CdIr2Ga2 (P4/mbm) | rMS-RPBEl | formation enthalpy: -0.3 eV atom⁻¹
Sc₂Sr₂BaO₆ (I4/mmm) | DFT-PBEsol | formation enthalpy: -3.1 eV atom⁻¹
ordered Mg₀.₂Hg₀.₈S₀.₄Se₀.₆ (R3m) | PET-OMat-S (machine-learned potential) | formation enthalpy: -0.4 eV atom⁻¹
IrAsS (Pmn21) | PET-OMat-S (machine-learned potential) | formation enthalpy: -0.5 eV atom⁻¹
ordered NbGa₀.₇₅Al₀.₂₅ (Pmm2) | r²SCAN+SOC | formation enthalpy: -0.4 eV atom⁻¹
Li6Si (R-3m) | r²SCAN+rVV10 | formation enthalpy: -0.2 eV atom⁻¹
GaPd₂ (I4/mcm) | DFT-PBEsol | formation enthalpy: -0.5 eV atom⁻¹ [expt.: GaPd2 (Pnma): formation enthalpy -193.2 kJ/mol (powder, direct synthesis calorimetry)]
Rb4CuAgP2 (C2/m), C2/m order with 33% unlike pairs | DFT-r2SCAN | formation enthalpy: -0.4 eV atom⁻¹